Simulation summary

r²SCAN run on Dy₅Lu₃Ir₂In₂ (space group F4̄3m, cubic) finished: compression modulus = 73 GPa
r²SCAN+rVV10 run on NbAs (space group I4₁md, tetragonal) finished: compression modulus = 176 GPa [experiment: bulk modulus = 180 GPa (tetragonal, high-pressure XRD)]
r²SCAN run on Sr₂BiVO₆ (space group Cmc2₁, orthorhombic) finished: compression modulus = 59 GPa
r²SCAN run on La3PTe2 (space group Immm) finished: compression modulus = 62 GPa
GGA-PBEsol run on Sc₄Hf₃O₁₂ (space group P1̄, triclinic) finished: compression modulus = 193 GPa
r²SCAN run on Y₃NiPd (space group R3̄, rhombohedral) finished: compression modulus = 67 GPa
r²SCAN+U+rVV10 run on Ni2SiO4 (space group Pnma) finished: compression modulus = 167 GPa [experiment: bulk modulus = 163 GPa (olivine, single crystal, 300 K, high-pressure single-crystal XRD)]
r²SCAN run on V2O(PO4) (space group I41/amd) finished: compression modulus = 179 GPa